{"formula": "GaCd2NaO4", "sg": "I-42m, no. 121", "case": "lattice parameters set to AgCd2GaO4 values", "xc": "PBEsol", "calculated minimum direct energy gap [eV]": 0.999}
{"formula": "AlPdHf4", "sg": "I422, no. 97", "xc": "mBEEF", "formation energy from the elements [eV/atom]": -0.39}
{"formula": "SrAs3 (strontium triarsenide)", "sg": "C2/m, no. 12", "xc": "r²SCAN", "ρ_calc [g cm⁻³]": 4.991, "average nearest-neighbour interatomic distance [Å]": 2.621, "a-axis lattice constant [Å]": 11.82, "lattice parameter b [Å]": 7.903, "unit cell dimension c [Å]": 4.842, "interaxial angle β in the conventional cell [degrees]": 113.3, "expt.": "a = 9.605, b = 7.665, c = 5.873 Å (X-ray diffraction, on the paper's own axes)"}
{"formula": "Zn4ScSr", "sg": "Pmmm, no. 47", "xc": "r²SCAN", "near-Fermi-level density of states (DOS, window half-width ≈ 0.2 eV) [states/eV per atom]": 0.560, "G_H [GPa]": 30.25, "Hill Young's modulus E_H [GPa]": 76.06, "polycrystalline Poisson's ratio ν (Hill average)": 0.257, "longitudinal sound speed in the polycrystalline material [km s⁻¹]": 4.144, "transverse acoustic velocity v_T in polycrystalline form [km s⁻¹]": 2.370}
{"formula": "Ga6RhLa", "sg": "P4/mmm, no. 123", "xc": "PET-OMAD-S (machine-learned potential)", "bulk elastic modulus [GPa]": 81}
{"formula": "AuZrGe2", "sg": "P4/nmm, no. 129", "xc": "HSE06", "C33 [GPa]": 174.3, "C44 [GPa]": 64.25, "polycrystalline Poisson's ratio ν (Hill average)": 0.306, "longitudinal sound speed in the polycrystalline material [km s⁻¹]": 4.502, "transverse acoustic velocity v_T in polycrystalline form [km s⁻¹]": 2.381, "Θ_D (elastic) [K]": 302.2}
{"formula": "ZnYPO", "sg": "P4/nmm, no. 129", "xc": "PBEsol", "min. optical phonon freq. at Γ (imag. as negative) [1/cm]": 54.01, "orientation-averaged phonon thermal conductivity at room temperature [W/mK]": 7.556, "300 K lattice thermal conductivity (LTC) transverse to the c axis [W/mK]": 9.248, "κ_L along the c axis at room temperature [W/mK]": 4.172, "Tr(κ_L)/3 at room temperature with zero isotopic mass variance [W/mK]": 7.669}
{"formula": "V2Hf3CN4", "sg": "P3m1, no. 156", "xc": "HLE17", "net spin moment [μ_B/atom]": 0.30}
{"formula": "Cd5OTe4", "sg": "I-4m2", "xc": "HSE06", "remark": "without LO-TO splitting", "highest optical phonon frequency at Γ [1/cm]": 268}
{"formula": "RbKTe", "sg": "F-43m, no. 216", "xc": "PET-OMAD-S (machine-learned potential)", "bulk elastic modulus [GPa]": 12}
{"formula": "AlCo2Si", "sg": "Fm-3m, no. 225", "case": "+0.8% (110) biaxial strain", "xc": "PBEsol", "near-Fermi-level density of states (DOS, window half-width ≈ 0.2 eV) [states/eV per atom]": 0.368, "mean Fermi velocity ⟨v_F⟩ [10⁵ m/s]": 4.858, "spin polarization near the Fermi level [%]": 36.43, "highest spin magnetic moment among all atomic sites [μ_B]": 0.600, "energy relative to the unstrained structure [meV per atom]": 1.717, "half-trace of the in-plane stress tensor (compression negative) [GPa]": 3.193}
{"formula": "L21 MnCo2Sb", "case": "P = 3 GPa", "xc": "r²SCAN", "calculated energy band gap [eV]": 0.00}
{"formula": "WTiV2S8", "sg": "Pmm2, no. 25", "xc": "rVV10", "average volume per atom [Å^3/atom]": 18.5}
{"formula": "Al6BAs7", "sg": "R3m, no. 160", "xc": "PET-OMat-S (machine-learned potential)", "min. optical phonon freq. at Γ (imag. as negative) [1/cm]": 40.29, "orientation-averaged phonon thermal conductivity at room temperature [W/mK]": 19.15, "300 K lattice thermal conductivity (LTC) transverse to the c axis [W/mK]": 19.71, "κ_L along the c axis at room temperature [W/mK]": 18.02, "Tr(κ_L)/3 at room temperature with zero isotopic mass variance [W/mK]": 19.16}
{"formula": "Ga3In2As2Sb3", "sg": "R3m, no. 160", "xc": "PET-OMAD-S (machine-learned potential)", "min. optical phonon freq. at Γ (imag. as negative) [1/cm]": 27.69}
{"formula": "ZnTeO4", "sg": "P2/c, no. 13", "case": "P = 4 GPa", "xc": "HSE06", "average volume per atom [Å^3/atom]": 10.9}
{"formula": "AlGa3NP3", "sg": "Pmm2, no. 25", "xc": "HSE06", "calculated energy band gap [eV]": 1.50}
{"formula": "FrAu2CuSe2", "sg": "C2/m", "case": "on the lattice of FrAu2CuS2", "xc": "r²SCAN", "static dielectric constant κ": 7.4}
{"formula": "Mo3Ta2Ti", "sg": "Cmm2, no. 35", "xc": "SOGGA", "near-Fermi-level density of states (DOS, window half-width ≈ 0.2 eV) [states/eV per atom]": 1.009}
{"formula": "Ti2V3CN4", "sg": "P-6m2", "xc": "PBEsol", "remark": "without LO-TO splitting", "highest optical phonon frequency at Γ [1/cm]": 687}
{"formula": "VZrHfN2", "sg": "R3m, no. 160", "xc": "LDA", "near-Fermi-level density of states (DOS, window half-width ≈ 0.2 eV) [states/eV per atom]": 0.449}
{"formula": "Hg4Be2TeSe5", "sg": "Cm, no. 8", "case": "-1.5% (001) biaxial strain", "xc": "r²SCAN", "remark": "without LO-TO splitting", "highest optical phonon frequency at Γ [1/cm]": 501}
{"formula": "Hg2CdMgSe4", "sg": "I-42m, no. 121", "case": "uniaxial strain ε = -1.6% along [100]", "xc": "PBEsol", "average volume per atom [Å^3/atom]": 27.9}
{"formula": "AlNaAsH", "sg": "P6_3mc, no. 186", "xc": "HSE06", "calculated energy band gap [eV]": 2.81}
{"formula": "In6SbAs5", "sg": "Cm, no. 8", "xc": "PET-MAD-S 1.6 (machine-learned potential)", "min. optical phonon freq. at Γ (imag. as negative) [1/cm]": 37.49}
{"formula": "CaPdO3", "sg": "P63mc", "xc": "HSE06", "remark": "doubtful", "m_e* [m_0]": 2.80}
{"formula": "InBaP", "sg": "P3m1, no. 156", "xc": "RPA@r2SCAN", "formation energy from the elements [eV/atom]": -0.78}
{"formula": "Au2AgSn", "sg": "P4/mmm", "xc": "PBEsol", "calculated energy band gap [eV]": 0.00}
{"formula": "Sn2Ag", "sg": "Fm-3m, no. 225", "case": "-0.8% (111) biaxial strain", "xc": "HSEsol", "calculated energy band gap [eV]": 0.00}
{"formula": "In2Au", "sg": "Fm-3m, no. 225", "xc": "HISS", "calculated energy band gap [eV]": 0.00, "expt.": "band gap = 0 eV (a metal, no gap)"}
{"formula": "InAl4BSb6", "sg": "P3m1", "xc": "PBEsol", "formation energy from the elements [eV/atom]": 0.09}
{"formula": "SnSi13", "sg": "R3m, no. 160", "xc": "PBEsol", "remark": "doubtful", "κ_L along the c axis at room temperature [W/mK]": 16.59}